Calculated properties

YPtZnAl2 (I4mm) | PET-MAD-S 1.6 (machine-learned potential) | volume: 18.4 Å³/atom
VSn, film with its surfaces parallel to the (10-11) planes, roughly 8 angstroms thick | PBEsol+DMFT | largest lasting moment of a d shell in the paramagnet: 0.737 μB | largest instantaneous moment of a d shell: 2.086 μB | mass enhancement of the quasiparticles: 1.513
orthorhombic Ru2Co3(110) (Immm), film thickness 8.4 Å | r2SCAN+rVV10 | net magnetic moment: 1.24 μB/atom
tetragonal Co2CuAl2(110) (I4/mmm), film thickness 4.0 Å | vdW-DF2 | calculated band gap: 0.00 eV
Pt3NiO8, neutral point defect V_O (next to 1 Ni and 2 Pt) in a sheet, 36 atoms per supercell | r2SCAN | ionization energy: 7.45 eV
tetragonal SrCuGaN(100) (P4/nmm), film thickness 11.2 Å | r2SCAN | density of states within about 0.2 eV of the Fermi level: 0.240 states/eV per atom
monoclinic BaLaF5 (C2/c), point defect Y_Ba, 1 of 6 replaced | r2SCAN (remark: doubtful: two programs disagree under PBEsol) | calculated widest gap near the Fermi level: 7.267 eV
rhombohedral ZnInPS(11-20) (R3m), film thickness 8.0 Å | HISS | calculated smallest direct gap: 2.954 eV
tetragonal Ba2Mg3AlGe4 (P-4m2), neutral point defect Ba_i, 30 atoms per supercell | HSE06 | density of states within about 0.4 eV of the Fermi level: 0.162 states/eV per atom
rhombohedral Sr3Sb2S4Te2 (R-3m), neutral point defect Te_i, 33-atom supercell, referenced to the pure elements | rev-vdW-DF2 (remark: doubtful: it relaxed to a cell whose proportions differ from the given one's by over 8%) | formation energy: 2.08 eV
monoclinic potassium dichloroiodate(001) (C2/c), film thickness 4.3 Å | LDA (remark: doubtful: it includes the strain energy of another functional's geometry) | surface energy: 0.10 J/m2
orthorhombic ordered MoS1.5Se0.5 (Pmc21), neutral point defect Se_S (site 2 of 3), 24 atoms per supercell | HSE06+D3(BJ) | calculated widest gap near the Fermi level: 1.340 eV | calculated gap between filled and empty levels: 1.340 eV; vs measured: MoS1.5Se0.5 (alloy, P63/mmc): optical gap = 1.79 eV (1 layer, photoluminescence)
tetragonal ordered ZnS0.25Te0.75(100) (I-42m), film thickness 14.7 Å | HSE06 | surface energy: 0.67 J/m2
tetragonal Mg6CrMnO8 (P4/mmm), neutral point defect V_O (next to 4 Mg and 2 Mn), 32 atoms per supercell | LDA | density of states within about 0.4 eV of the Fermi level: 0.144 states/eV per atom | spin polarisation near the Fermi level: -22.25 % | net spin moment of the cell: 16.84 μB | largest spin moment on one atom: 4.517 μB
tetragonal RbNaS (P4/nmm), point defect Pb_Na, 1 of 8 replaced | r2SCAN | substitution energy: 3.24 eV
tetragonal ordered Sr0.25Ca0.75Pd (P4/mmm) | r2SCAN | lattice constant a: 5.036 Å | lattice constant c: 7.132 Å | density: 5.816 g/cm³ | mean distance to the nearest neighbour: 3.055 Å | mean distance from Pd to its 14 nearest neighbours: 3.291 Å
cubic IrSn2 (Fm-3m), point defect Li_Sn, 1 of 16 replaced | PET-OMat-S (machine-learned potential) | substitution energy: 0.02 eV
hexagonal ordered Si0.5Ge0.5 (P63mc), neutral point defect V_Si (site 2 of 3), Ge-rich limit, 36-atom supercell | r2SCAN (remark: doubtful) | formation energy: 3.63 eV
hexagonal La6RhZn2 (P-62m), neutral point defect O_i, 27-atom supercell, referenced to the pure elements | HSE06 (remark: doubtful: it includes the strain energy of another functional's geometry) | formation energy: -5.02 eV
monoclinic CdSn5Se6 (C2/m), neutral point defect V_Se (site 1 of 2), 36-atom supercell, referenced to the pure elements | MACE-MPA-0 (machine-learned potential) | formation energy: 1.45 eV
Ca2Pd6Ge3 (P-62m) | PET-OMAD-S (machine-learned potential) | volume: 17.9 Å³/atom
tetragonal ScPt9Sn2 (P4/mmm), neutral point defect V_Pt (site 4 of 4), 24 atoms per supercell | HSE06 | density of states within about 0.4 eV of the Fermi level: 0.352 states/eV per atom
B3 beryllium telluride, point defect Rh_Be, 1 of 27 replaced | HSE06 | net spin moment of the cell: 3 μB | largest spin moment on one atom: 1.444 μB
tetragonal DyFe4Si2(100) (P42/mnm), film thickness 7.0 Å | PBEsol+DMFT | largest lasting moment of a d shell in the paramagnet: 1.636 μB | largest instantaneous moment of a d shell: 2.267 μB | mass enhancement of the quasiparticles: 2.705